How well do first-principles methods describe Zr4Al3 (P6/mmm)?

Band gap. Calculations give 0.00 eV with DFT-LDA, 0.00 eV with r²SCAN, 0.00 eV with GGA-PBE, 0.00 eV with PW91, 0.00 eV with WC, 0.00 eV with GGA-PBEsol, 0.00 eV with LAK and 0.00 eV with HSE. Experiment gives 0 eV (metallic, no gap).

Density. Calculations give 5.34 g/cm³ with GGA-PBE and 5.36 g/cm³ with r²SCAN. Experiment gives 5.3 g/cm³.

Lattice constant a. Calculations give 5.439 Å with r²SCAN. Experiment gives 5.433 Å (Z), 5.43 Å and 5.424 Å (hexagonal).

Lattice constant c. Calculations give 5.382 Å with r²SCAN. In the lab it is 5.405 Å (hexagonal) and 5.39 Å (Z).

Resistivity at 300 K. Calculations give 22.95 μΩ cm with r²SCAN and 25.48 μΩ cm with GGA-PBEsol. Experiment gives 105.6 μΩ cm (293 K).